We ran r²SCAN on CNb₂Zn (space group P6₃/mmc, no. 194) and found that its V/N is 15 Å³ per atom.

When Lu3Pd3SbAs2 (space group P-62m) is calculated with GGA-PBEsol, the V/N is 19 Å³ per atom.

We ran r²SCAN+rVV10 on TaNbCl8 (space group C2) and found that its V/N is 24 Å³ per atom.

When Na₂Al₂Si₃O₁₀·2H₂O (space group Fdd2, no. 43) is calculated with r²SCAN, the V/N is 12 Å³ per atom. In experiments on Na2Al2Si3O10·2H2O (Fdd2), the volume is 12.21 Å³/atom (diffraction).